{"formula": "hexagonal Ni₃Sn", "case": "-0.8% biaxial strain in the (10-10) plane", "xc": "WC", "theoretical bandgap energy [eV]": 0.00, "measured": "unstrained Ni3Sn (P63/mmc): band gap = 0 eV (metallic, no gap)"}
{"formula": "hexagonal WNi₃ intermetallic", "sg": "P6₃/mmc, #194", "case": "on the lattice of WIr3", "xc": "r2SCAN meta-GGA", "average nearest-neighbor distance ⟨d_NN⟩ [Å]": 2.574, "mean Ni-site bond distance (CN = 12) [Å]": 2.746}
{"formula": "tetragonal Fe₂Pd₅Pt intermetallic", "sg": "I4/mmm, #139", "xc": "EAM (force field)", "polycrystalline shear modulus in the Voigt-Reuss-Hill approximation [GPa]": 64.38, "E_Hill [GPa]": 174.1, "highest Γ-point phonon frequency of the simulation cell [cm-1]": 243.2, "mixing energy relative to FePt₃ and FePd₃ in the Pm3̄m structure [meV per atom]": 25.81, "Voigt-Reuss-Hill Poisson ratio ν_VRH": 0.352, "aggregate compressional wave velocity V_P [km s⁻¹]": 4.751}
{"formula": "hexagonal ZrGa₂ intermetallic", "sg": "P6/mmm, #191", "case": "+1.5% shear strain between [0001] and [11-20]", "xc": "GGA-PBEsol", "frequency of the lowest Γ-point optical mode (negative values denote imaginary frequencies) [cm-1]": 17.76}